Calculated properties

With DFT (PBEsol), we obtain for cubic europium(II) telluride (EuTe) (space group Fm-3m, No. 225) a volume of 32 Å³ per atom. Experimentally, it has a volume of 35.68 Å³/atom (diffraction).
With rev-vdW-DF2, we obtain for ScGe2SbTe5 (space group P3m1) (-0.75% biaxial strain in the (0001) plane) a volume of 29 Å³ per atom.
Calculations on rhombohedral nickel subsulphide (Ni₃S₂) (space group R32, No. 155) with DFT (PBE) yield a volume of 13 Å³ per atom. Experimentally, Ni3S2 (R32) has a volume of 13.50 Å³/atom (diffraction).
With SevenNet-0 (machine-learned potential), we obtain for cubic Mo₂WRu (space group Fm-3m, No. 225) a volume of 16 Å³ per atom.